{"compound": "La4O12Si2Zr", "space_group": "R-3", "method": "MACE-MPA-0 (machine-learned potential)", "incompressibility [GPa]": 166}
{"compound": "Mg2Si (magnesium silicide)", "system": "(110) slab, ~11 Å thick", "method": "SCAN", "EA [eV]": 3.57}
{"compound": "Ge3La2Li2", "space_group": "Cmcm", "method": "DFT (PBEsol)", "unit-cell edge length a [Å]": 4.496, "b [Å]": 18.83, "c [Å]": 6.939, "mass density [g cm⁻³]": 5.762, "average nearest-neighbor distance [Å]": 2.729, "mean bond length at the Ge site for 3-fold coordination [Å]": 2.573, "observed": "a = 4.531, b = 19.001, c = 7.008 Å (200 K, X-ray diffraction, on the paper's own axes)"}
{"compound": "Hg3IS", "space_group": "Pm-3m", "method": "DFT (r2SCAN)", "E_f [eV atom⁻¹]": -0.04}
{"compound": "NbS7SeTa3", "space_group": "P3m1", "system": "substitutional I on the Se site, 1 out of 4", "method": "optB88-vdW", "remark": "doubtful", "N(E) within ~0.4 eV of E_F [states/eV per atom]": 0.608}
{"compound": "ordered W0.5Mo0.5Se2", "space_group": "Cm", "method": "r2SCAN+D3(BJ)", "unit-cell edge length a [Å]": 13.15, "b [Å]": 3.304, "c [Å]": 5.724, "mass density [g cm⁻³]": 8.036, "average nearest-neighbor distance [Å]": 2.526, "mean bond length at the Mo site for 6-fold coordination [Å]": 2.529}
{"compound": "Pb2Ge2Se3Te3", "space_group": "Cm", "method": "DFT (LDA)", "unit-cell edge length a [Å]": 18.80, "b [Å]": 4.056, "c [Å]": 7.094, "mass density [g cm⁻³]": 7.444, "average nearest-neighbor distance [Å]": 2.747, "lattice angle β of the conventional cell [degrees]": 103.4}
{"compound": "HfSe6Sn2", "space_group": "C2/m", "method": "MACE-MPA-0+D3(BJ) (machine-learned potential)", "E_f [eV atom⁻¹]": -0.70}
{"compound": "ordered Si0.5Ge0.5O2", "space_group": "I41md", "method": "PBE+D3", "calculated VBM–CBM gap [eV]": 3.34}
{"compound": "CSi3", "space_group": "R3m", "system": "(11-20) facet, 5.0 Å thick film", "method": "WC", "N(E) within ~0.2 eV of E_F [states/eV per atom]": 0.362}
{"compound": "Li", "space_group": "Fm-3m", "system": "neutral B interstitial, 36-atom cell, from the pure elements", "method": "PET-MAD-S 1.6 (machine-learned potential)", "defect formation enthalpy ΔH_f [eV]": 1.95}
{"compound": "Au3CuSn4", "space_group": "P-3m1", "method": "DFT (PBE)", "unit-cell edge length a [Å]": 4.365, "c [Å]": 10.99}
{"compound": "P (phosphorus)", "system": "substitutional Ge dopant in a sheet, 1 out of 32", "method": "DFT (PBEsol)", "EA [eV]": 5.26}
{"compound": "HfZr3C4", "space_group": "Pm-3m", "method": "PBE+rVV10L", "N(E) within ~0.4 eV of E_F [states/eV per atom]": 0.155, "mixing enthalpy with respect to Fm-3m HfC and Fm-3m ZrC [meV atom⁻¹]": 3.035}
{"compound": "hexagonal close-packed ruthenium", "system": "(10-10) facet, 7.0 Å thick film", "method": "PBE+rVV10L", "WF [eV]": 4.94, "observed": "work function 4.6 eV (single crystal, (10-10) face, recommended from several methods)"}
{"compound": "hexagonal Na3Sb", "space_group": "P63/mmc", "system": "(0001) surface, 9.5 Å film", "method": "PBE+D3(BJ)", "ionization energy [eV]": 2.86, "observed": "Na3Sb (P63/mmc): ionisation energy 3.1 eV (film, effective photoemission threshold of photocathode)"}
{"compound": "Al2Ti", "space_group": "Cmmm", "system": "(010) facet, 6.0 Å thick film", "method": "DFT (LDA)", "WF [eV]": 4.18}
{"compound": "delafossite CuLaO2", "system": "(11-20) facet, 7.6 Å thick film", "method": "hybrid DFT (HSE06)", "calculated VBM–CBM gap [eV]": 3.45}
{"compound": "MnS2Zn", "space_group": "P3m1", "system": "substitutional Cu on the Mn site (site 2 of 2), 25% Cu doping", "method": "DFT (PBEsol)", "M_tot per cell [μB]": 14.09, "largest local magnetic moment (spin contribution) [μB]": 4.188}
{"compound": "AsO8PY2", "space_group": "I-4m2", "method": "DFT (PBE)", "effective mass of electrons [m₀]": 0.66}
{"compound": "ordered AlTe0.5Se0.5", "space_group": "R3m", "system": "ultrathin sheet, N = 4 layers", "method": "PBE+D3(BJ)", "remark": "doubtful", "ionization energy [eV]": 4.72}
{"compound": "ordered Hf0.25Zr0.75O2", "space_group": "I-42m", "system": "substitutional Y on the Zr site (site 1 of 2), 1 out of 12", "method": "r2SCAN+D3(BJ)", "M_tot per cell [μB]": 1, "largest local magnetic moment (spin contribution) [μB]": 0.060}
{"compound": "NiSi4Ti", "space_group": "R-3m", "system": "(11-20) facet, 7.3 Å thick film", "method": "DFT (PBE)", "N(E) within ~0.2 eV of E_F [states/eV per atom]": 0.473}
{"compound": "Cu2Ge2La", "space_group": "I4/mmm", "system": "neutral Ge vacancy, 25-atom host supercell, chemical potentials taken from the elemental phases", "method": "PET-OMAD-S (machine-learned potential)", "defect formation enthalpy ΔH_f [eV]": 1.71}
{"compound": "Ga3As2Bi", "space_group": "I-4m2", "system": "(100) surface, 4.2 Å film", "method": "PBEsol+D3(BJ)", "calculated smallest valence-to-conduction band gap at the same k-point [eV]": 0.624}
{"compound": "GeSb2Se4", "system": "ultrathin sheet", "method": "DFT (LDA)", "remark": "doubtful", "ionization energy [eV]": 4.96}
{"compound": "AlN (aluminum nitride)", "space_group": "Fm-3m", "system": "substitutional Mg on the Al site, 1 out of 27", "method": "DFT (PBEsol)", "remark": "doubtful: the moment doesn't fit the electron count, so bands are partly filled on this k-mesh", "calculated largest spacing between adjacent energy levels near the Fermi level [eV]": 4.590, "calculated occupied-unoccupied gap [eV]": 0.000, "observed": "undoped AlN (wurtzite, P63mc): band gap 6.2 eV (300 K, direct)"}
{"compound": "Ca2NH (calcium nitride hydride)", "space_group": "P-3m1", "method": "DFT (LDA)", "remark": "doubtful: it includes the strain energy of another functional's geometry", "E_f [eV atom⁻¹]": -0.96}
{"compound": "GaInPSb", "space_group": "Pmm2", "system": "neutral Li interstitial defect, 32-atom host supercell, chemical potentials taken from the elemental phases", "method": "LAK", "remark": "doubtful: it includes the strain energy of another functional's geometry", "defect formation enthalpy ΔH_f [eV]": 0.32}
{"compound": "Mo", "space_group": "Im-3m", "method": "DFT (PBE)", "unit-cell edge length a [Å]": 3.160, "mass density [g cm⁻³]": 10.10, "average nearest-neighbor distance [Å]": 2.737, "minimum nearest-neighbour distance [Å]": 2.737, "observed": "a = 3.147 Å (bcc, 298 K), density 10240 kg/m³"}
{"compound": "NiTi2", "space_group": "Fm-3m", "method": "MACE-MPA-0 (machine-learned potential)", "average volume per atom [A^3/atom]": 16.2, "observed": "NiTi2 (Fd-3m): volume 14.94 Å³/atom (diffraction)"}
{"compound": "BiLi2NbO6", "space_group": "R-3", "system": "substitutional Zr on the Nb site, 1 out of 4", "method": "DFT (PBEsol)", "unit-cell edge length a [Å]": 5.236, "c [Å]": 14.38, "mean dopant-site bond length (CN = 6) [Å]": 2.073, "volume change per atom [%]": 1.418}